Simulation summary

With PET-MAD-S 1.6+D3(BJ) (machine-learned potential), we obtain for cinnabar-type HgSe in P3<sub>2</sub>21 (pressurized to 1 GPa) a volume of 25.8 Å³/atom. Measurements on HgSe (F-43m) at ambient pressure find a volume of 28.15 Å³/atom (diffraction). With SevenNet-0 (machine-learned potential), we obtain for intermetallic YCdAl<sub>4</sub> in F-43m a volume of 19.8 Å³/atom. Calculations on niobium palladium telluride (Nb<sub>2</sub>PdTe<sub>4</sub>) in C2/m with HSE06 yield a volume of 23.5 Å³/atom. Calculations on C<sub>5</sub>H<sub>14</sub>ClN<sub>3</sub> in P2<sub>1</sub>/c with optB88-vdW yield a volume of 8.4 Å³/atom. Experiment gives it a volume of 8.96 Å³/atom (143 K, diffraction). Calculations on intermetallic La<sub>4</sub>Zn<sub>2</sub>Al in R-3m with r2SCAN yield a volume of 28.9 Å³/atom. With r2SCAN, we obtain for Sn<sub>3</sub>Ge<sub>2</sub>Si in P3m1 (+0.75% (0001) biaxial strain) a volume of 28.7 Å³/atom. With HSE06, we obtain for potassium mercury tin selenide (K<sub>2</sub>HgSnSe<sub>4</sub>) in I-42m a volume of 29.6 Å³/atom. When it is measured, the volume is 28.27 Å³/atom (diffraction). Calculations on copper aluminum gallium telluride (Cu<sub>3</sub>AlGa<sub>2</sub>Te<sub>6</sub>) in Cm (Cm configuration, 33% heteroatomic pairs) with PET-MAD-S 1.6 (machine-learned potential) yield a volume of 27.7 Å³/atom. Calculations on intermetallic Ni<sub>4</sub>Cu<sub>5</sub>Sn<sub>3</sub> in P3m1 (+1% (11-20) biaxial strain) with r²SCAN+rVV10 yield a volume of 13.3 Å³/atom. With r²SCAN+rVV10, we obtain for Pd<sub>4</sub>Fe<sub>2</sub>SeS<sub>3</sub> in Cm a volume of 14.5 Å³/atom. With r2SCAN, we obtain for intermetallic Ag<sub>4</sub>Ga<sub>3</sub> in I4mm a volume of 17.2 Å³/atom. With SevenNet-0 (machine-learned potential), we obtain for C40 MoSi<sub>2</sub> (+3% axial strain in the [0001] direction) a volume of 13.6 Å³/atom. In the lab, unstrained MoSi2 (I4/mmm) shows a volume of 13.42 Å³/atom (diffraction). Calculations on C<sub>4</sub>H<sub>10</sub>Cl<sub>2</sub>N<sub>10</sub>Zn in C2/c with r²SCAN+D3(BJ) yield a volume of 10.7 Å³/atom. In the lab, C4H10Cl2N10Zn (C2/c) shows a volume of 11.06 Å³/atom (120 K, diffraction). With HSE06, we obtain for Zn<sub>2</sub>Ni<sub>2</sub>SrBaGe<sub>4</sub> in C222 a volume of 19.5 Å³/atom. Calculations on intermetallic CoPtAl<sub>2</sub> in P2<sub>1</sub> with PBEsol yield a volume of 13.2 Å³/atom. With PET-MAD-S 1.6 (machine-learned potential), we obtain for GaB4N3P2 in R3m a volume of 9.3 Å³/atom.